hexagonal Eu₇H₁₂Br₂ [P-6, hexagonal] / r²SCAN shifted to the HSE06 gap / long-wavelength refractive index 2.30 / ε∞ 5.31 / real part of the complex refractive index at 589 nm 2.70 / double refraction at long wavelengths 0.035 / birefringence at 589 nm 0.060 / direct absorption onset at α = 1 μm⁻¹ 2.40 eV
orthorhombic U₂CeO₆ [Immm, orthorhombic] / r²SCAN+U / ε′(633 nm) 4.6 / imaginary part of the dielectric function at 633 nm 0.92
monoclinic Pt₄Pd₃Ta₂ [C2/m, monoclinic] / r²SCAN / reflectance at 450 nm 53 % / reflectance at 550 nm 55 % / reflectance at 633 nm 54 % / reflectance at 650 nm 54 %
YSc2ZnO [P4/mmm] / r²SCAN / compression modulus 99 GPa
monoclinic C₈H₁₄B₂F₈N₂ [P2₁/c, monoclinic] / r²SCAN+rVV10 / volume per atom 9.3 Å3/atom
hexagonal PbAuPr [P6₃/mmc, hexagonal] / r²SCAN / free-carrier plasma energy without interband screening 2.60 eV / lowest of the three principal unscreened plasma energies 1.73 eV / lowest plasmon frequency 10.92 eV / localised surface plasmon Q factor (−ε1/ε2) for 633 nm light 0.17 / solar absorptance of an opaque sample 44 % / T_vis of a 10 nm film 30 %
tetragonal HfP₂ (hafnium diphosphide) [I4/mcm, tetragonal] / r²SCAN / ωp 3.33 eV / rms electron group velocity at EF 7.41 ×10⁵ m/s / product of resistivity and mean free path 33.3 ×10⁻¹⁶ Ω m² / minimum unscreened plasma frequency 3.03 eV / maximum plasma energy ħω_p 3.87 eV / ρ0λ along the best axis 25.2 ×10⁻¹⁶ Ω m²
KBaSbO4 [I4mm] / r²SCAN / shortest Sb–O bond length 1.92 Å / shortest Ba–O bond length 2.61 Å / shortest K–O bond length 2.74 Å
monoclinic AgCuK₄As₂ [C2/m, monoclinic] / r²SCAN+rVV10 / As NQCC (absolute value) 45.1 MHz / highest-frequency As NQR line 22.9 MHz
tetragonal InZnZr₆ [P4/mmm, tetragonal] / r²SCAN / color coordinate L* 81 / CIELAB a* 0.00 / colour coordinate b* 5 / metric chroma C*ab 5
triclinic RbSiSe₃ [P-1, triclinic] / r²SCAN+rVV10 / convex hull distance ΔE_hull 35 meV/atom / energy of cohesion 3.59 eV per atom / ρ 3.92 g/cm^3
SmErIn2Se4 [P2/m] / HSE (remark: 4f levels left out) / calculated direct gap Eg^dir 1.14 eV
ABW-type LiZnPO₄·H₂O / r²SCAN / volume per atom 10.7 Å3/atom; vs measured: LiZnPH2O5 (Pca21): volume 10.40 Å³/atom (293 K, diffraction)
hexagonal Ga₃RuNi₂Sc₃ [P-62m, hexagonal] / r²SCAN / calculated band gap Eg 0.00 eV
MnFeAlSi [Pmmm] / r²SCAN / ρλ product along the least favorable axis 24.7 ×10⁻¹⁶ Ω m²
AmZr2F12 [C2/m] / r²SCAN / formation energy per atom -3.85 eV per atom